DFT results

trigonal Al3AsSb2 [P3m1] (+1.5% uniaxial strain parallel to [11-20]) was studied in PET-OMat-S (machine-learned potential), where its ΔE vs. the undeformed cell equals 1.439 meV atom⁻¹ and its σ (uniaxial, tension positive) equals 1.118 GPa.
Within PBE0@PBE, LiInO2 [P-6m2] (at 4 GPa, started as P-6m2) is found to have a calculated band gap of 2.63 eV. Experimentally, LiInO2 (tetragonal, I41/amd) at ambient pressure has a band gap of 4.0 eV (powder, UV-vis diffuse reflectance).